Calculations on NbTaTiN3 in #156 with PET-OMat-S (machine-learned potential) yield a volume of 10.5 Å³ per atom. Calculations on GdLaPt4 in F-43m with PET-OMat-S (machine-learned potential) yield a formation energy of -1.09 eV per atom. Calculations on a nanosheet of BiLiBr4 (biaxial strain ε∥ = +1%) with LDA+SOC (remark: doubtful) yield a hole mass (harmonic mean over directions) of 1.176 m_e. In experiments on AlN (F-43m), the highest zone-centre phonon is 646 cm⁻¹ (film, infrared spectroscopic ellipsometry). With PBE, we obtain for wurtzite AlN in P63mc (+3.6% uniaxial strain along [11-20], other dimensions held) (remark: without LO-TO splitting) a highest zone-center phonon frequency of 685 cm⁻¹. Measurements on HgTe (F-43m) find a volume of 33.85 Å³/atom (diffraction). Calculations on NaCl-type HgTe with PBE yield a volume of 29.0 Å³ per atom. With r2SCAN, we obtain for VCuRbN2 in #115 a density of states within about 0.2 eV of the Fermi level of 0.260 states/eV per atom, a spin polarisation near the Fermi level of 97.67 % and a largest spin moment on one atom of 1.105 μB. With r2SCAN, we obtain for LiBPbO4 in #82 a lowest optical phonon at the zone centre (negative if imaginary) of 165.7 cm⁻¹, a mean electronic relative permittivity of 4.175, a long-wavelength refractive index (mean over directions) of 2.043 and a birefringence (extraordinary less ordinary index) of 0.078. With HSE06, we obtain for ordered Hf0.5Zr0.5O2 in #7 (-1.5% biaxial strain in (001), no Poisson relaxation) a computed band gap of 5.82 eV.